Simulation summary

Task: estimate the DD-RSH-CAM result for Zr2PtS6 (P-3m1).
Answer: calculated bandgap 1.21 eV

Q: What does MACE-MPA-0 (machine-learned potential) give for Co7Ag (Fmm2, No. 42) (+2% (001) biaxial strain)?
A: The E(ε) − E(0) is 8.524 meV/atom and the half-trace of the in-plane stress tensor (compression negative) is 5.599 GPa.

Q: What does PBEsol give for NbSi2C3 (P3m1, No. 156) (at p = 3 GPa)?
A: The calculated bandgap is 0.00 eV.

Q: What does HSE03 give for BaBF5 (Pmn2_1, No. 31)?
A: The calculated bandgap is 9.55 eV.

Task: estimate the r2SCAN result for La9Fe2Sn3 (P-3m1, No. 164).
Answer: volume per atom 30.3 Å3/atom

As measured, ZnIn2Se4 (I-4) has a volume of 26.60 Å³/atom (diffraction).
Task: estimate the r2SCAN result for ZnIn2Se4 (P-42m, No. 111).
Answer: volume per atom 27.3 Å3/atom

Task: estimate the HSE06 result for ordered Sn0.8Ge0.2Te (I4, No. 79) (remark: doubtful).
Answer: calculated bandgap 0.37 eV

Task: estimate the GFN1-xTB (tight binding) result for Zr3Se (Cmcm) (+3% uniaxial strain along [010]).
Answer: density of states N(E) averaged over approximately EF ± 0.2 eV 3.273 states/eV per atom

Task: estimate the PET-MAD-S 1.6+D3(BJ) (machine-learned potential) result for K2CaH4 (I4/mmm, No. 139).
Answer: volume per atom 19.1 Å3/atom

Q: What does LDA give for MgHg2Zn2Te5 (C222_1, No. 20) (remark: doubtful: it includes the strain energy of another functional's geometry)?
A: The formation energy from the elements is -0.36 eV/atom.

Q: What does PET-OMat-S (machine-learned potential) give for La4Zn4InGa3 (Pm)?
A: The volume per atom is 23.6 Å3/atom.

Task: estimate the PET-OMat-S (machine-learned potential) result for Sr3Ga (P4/mmm, No. 123).
Answer: incompressibility 16 GPa

Task: estimate the r2SCAN+D3(BJ) result for C26H16 (P-1, No. 2) (remark: without LO-TO splitting).
Answer: highest-frequency Γ mode without LO–TO splitting 3188 1/cm

Q: What does PBEsol give for CuMn2Se4 (Fd-3m, No. 227) (up-up-down-down magnetic structure)?
A: The average nearest-neighbour interatomic distance is 2.366 Å.

In the lab, GaSe (P63/mmc) shows a volume of 24.24 Å³/atom (diffraction).
Task: estimate the r2SCAN+D4 result for GaSe (Fm-3m, No. 225).
Answer: volume per atom 20.2 Å3/atom

Task: estimate the LDA result for Ti4AlC2Te (P-6m2, No. 187) (lattice fixed to that of Ti4AlC2Se).
Answer: density of states N(E) averaged over approximately EF ± 0.2 eV 0.287 states/eV per atom

Q: What does r2SCAN give for In5GaP2As4 (P4mm, No. 99) (at p = 4.5 GPa)?
A: The cell parameter a is 3.882 Å, the cell length c is 16.40 Å, the mass density is 6.756 g/cm3, the average nearest-neighbour interatomic distance is 2.665 Å, the d_min(P–first shell) is 2.635 Å and the longest P–neighbour distance in the first coordination sphere is 2.745 Å.

Q: What does r2SCAN give for Ga2AlAs3 (Cmc21) (Cmc21 order with 56% unlike pairs)?
A: The E − E(Cmc21 order, 33% unlike pairs) is 1.299 meV/atom.

Task: estimate the r2SCAN result for Hf3Co2Ag3 (P-62m).
Answer: density of states N(E) averaged over approximately EF ± 0.2 eV 0.578 states/eV per atom

Q: What does r2SCAN give for full-Heusler VFe2Al (ε_biax = +1% in the (001) plane, all other strains zero)?
A: The E(ε) − E(0) is 3.975 meV/atom and the half-trace of the in-plane stress tensor (compression negative) is 5.617 GPa.

Q: What does HSE06 give for Pb2CdZnSe4 (Pm, No. 6) (at p = 1 GPa)?
A: The cell parameter a is 6.527 Å, the unit cell dimension b is 4.175 Å, the cell length c is 9.064 Å, the mass density is 6.107 g/cm3, the average nearest-neighbour interatomic distance is 2.600 Å and the d_min(Zn–first shell) is 2.473 Å.

Task: estimate the PET-OMAD-S (machine-learned potential) result for CaAu4Pt2 (I4/mmm).
Answer: incompressibility 152 GPa

Task: estimate the PBEsol+DMFT result for Sn2TiSe6 (P-31m, No. 162).
Answer: max. long-lived d moment (PM state) 0.076 μB, largest unscreened (instantaneous) d-shell local moment 1.413 μB and effective mass enhancement 1.058

Task: estimate the r2SCAN result for GaAlNSb (P2/m, No. 10) (remark: doubtful).
Answer: density of states N(E) averaged over approximately EF ± 0.2 eV 0.194 states/eV per atom